Simulation summary

γ-CuI (F-43m); GW (G₀W₀@PBE); calculated smallest valence-to-conduction band gap at the same k-point: 1.808 eV; vs experiment: band gap 2.95 eV (298 K)
Mg5Zn2O7 (C2/m), (100) in-plane biaxial strain of +3%; TPSS; calculated smallest valence-to-conduction band gap at the same k-point: 2.661 eV
ordered Sn0.25Ge0.25Si0.5O2 (P2/m), +2% uniaxial deformation along [010]; DFT-PBEsol; calculated smallest valence-to-conduction band gap at the same k-point: 1.951 eV
Si3GeO8 (C2); hybrid DFT (HSE06); calculated smallest valence-to-conduction band gap at the same k-point: 6.739 eV
Zn2Cd4SeTe5 (Pmm2), (010) in-plane biaxial strain of +0.8%; r2SCAN+D3(BJ); calculated smallest valence-to-conduction band gap at the same k-point: 1.050 eV
ordered YIn0.5Ga0.5O3 (P-6m2), (0001) in-plane biaxial strain of +1%; PBE0@PBE; calculated smallest valence-to-conduction band gap at the same k-point: 4.965 eV
wurtzite GeC (P63mc), at 1.5 GPa; GW (G₀W₀@PBEsol); calculated smallest valence-to-conduction band gap at the same k-point: 4.008 eV
GeSi3 (P3m1); DFT-PBEsol; calculated smallest valence-to-conduction band gap at the same k-point: 0.629 eV
Sb2Te3, two-dimensional (2D) nanosheet, uniaxial strain εyy = +2%, y in-plane and ⊥ shortest lattice vector; DFT-PBE; calculated smallest valence-to-conduction band gap at the same k-point: 0.813 eV
BaO2 (Pnma), at p = 1.5 GPa; DFT-PBE; calculated smallest valence-to-conduction band gap at the same k-point: 3.679 eV
MgZnO2 (P3m1), -2.25% biaxial strain in the (0001) plane, other dimensions held; GW (G₀W₀@PBEsol); calculated smallest valence-to-conduction band gap at the same k-point: 3.771 eV; vs experiment: MgZnO2 (alloy, P63mc): band gap 4.5 eV (film)
SrTiO3 (Imma), -0.5% uniaxial deformation along [100]; DFT-PBEsol; calculated smallest valence-to-conduction band gap at the same k-point: 1.965 eV; vs experiment: unstrained SrTiO3 (cubic perovskite, Pm-3m): smallest direct gap 3.75 eV (Γ-Γ)
Na2HfMoO6 (R3); hybrid DFT (HSE06); calculated smallest valence-to-conduction band gap at the same k-point: 3.111 eV
Sn3S5Se (P3m1); HSE06@PBE; calculated smallest valence-to-conduction band gap at the same k-point: 1.946 eV
ordered SrHf0.5Zr0.5O3 (P4/mmm); SCAN; calculated smallest valence-to-conduction band gap at the same k-point: 4.321 eV
Sr2AgGaO4 (P4/mmm), on the lattice of Sr2AgInO4; DFT-PBEsol; calculated smallest valence-to-conduction band gap at the same k-point: 0.743 eV